Computed values

TiNbRh6Pb4 (#65)
functional: r²SCAN
calculated band gap E_g: 0.00 eV

In2Se (#42), at 6 GPa
functional: r²SCAN
density of electronic states g(E) within roughly 0.2 eV on either side of the Fermi level: 0.283 states/eV per atom
average Fermi velocity: 10.98 10⁵ m/s

delafossite AgAlO2 (R-3m), +1.5% uniaxial strain along [11-20]
functional: WC
calculated band gap E_g: 1.47 eV
expt.: unstrained AgAlO2 (R-3m): optical gap 3.6 eV (powder, diffuse reflectance)

YSc2Sn4 (#71)
functional: GGA-PBEsol
density of electronic states g(E) within roughly 0.2 eV on either side of the Fermi level: 0.516 states/eV per atom
polycrystalline shear modulus in the Voigt-Reuss-Hill approximation: 15.31 GPa
modulus of elasticity (Hill average): 42.58 GPa
Voigt-Reuss-Hill Poisson ratio ν_VRH: 0.391
longitudinal acoustic velocity (polycrystalline average): 3.695 km s⁻¹
aggregate shear-wave velocity V_S: 1.567 km s⁻¹

ZrTiTe6 (P-1)
functional: r²SCAN
remark: doubtful: it includes the strain energy of another functional's geometry
enthalpy of formation: -0.68 eV per atom

SrV10O15 (#64)
functional: r²SCAN
remark: doubtful
volume per atom: 10.2 Å³/atom
expt.: volume 10.29 Å³/atom (diffraction)

LaPdPb2 (Cmcm)
functional: r2SCAN+SOC
enthalpy of formation: -0.63 eV per atom

C2H3P (#36), at 4.5 GPa
functional: PBEsol+D3(BJ)
remark: without LO-TO splitting
highest phonon wavenumber at q = 0 (without LO–TO splitting): 2925 cm⁻¹

Rb2Al2Se3S (P1), at 4 GPa
functional: HSE06
cell length a: 5.802 Å
b-axis lattice constant: 6.669 Å
lattice parameter c: 6.727 Å
mass per unit volume: 3.857 g/cm^3
average nearest-neighbor distance: 2.564 Å
shortest bond length from Al to its first coordination sphere: 2.229 Å

La2Rh3Hg (#166)
functional: HSE06
elastic stiffness constant C33: 224.4 GPa
elastic stiffness constant C44: 28.59 GPa
Voigt-Reuss-Hill Poisson ratio ν_VRH: 0.358
longitudinal acoustic velocity (polycrystalline average): 3.849 km s⁻¹
aggregate shear-wave velocity V_S: 1.810 km s⁻¹
Debye temperature derived from elastic moduli: 223.1 K

V5Ru3 (#123), +2.25% biaxial strain in the (001) plane, other dimensions held
functional: vdW-DF3-opt2
density of electronic states g(E) within roughly 0.2 eV on either side of the Fermi level: 1.186 states/eV per atom

MgSn3Se3Te (#25)
functional: r²SCAN
calculated band gap E_g: 0.00 eV

Pb6CdSnSe8 (#10)
functional: PET-OMAD-S (machine-learned potential)
volume per atom: 27.3 Å³/atom

Pb3SeTe2 (#139)
functional: GGA-PBEsol
calculated band gap E_g: 0.31 eV

BaNa4Y4 (I4/mmm)
functional: GGA-PBEsol
calculated band gap E_g: 0.00 eV

ZnCu3S4 (#215)
functional: GGA-PBEsol
density of electronic states g(E) within roughly 0.2 eV on either side of the Fermi level: 0.651 states/eV per atom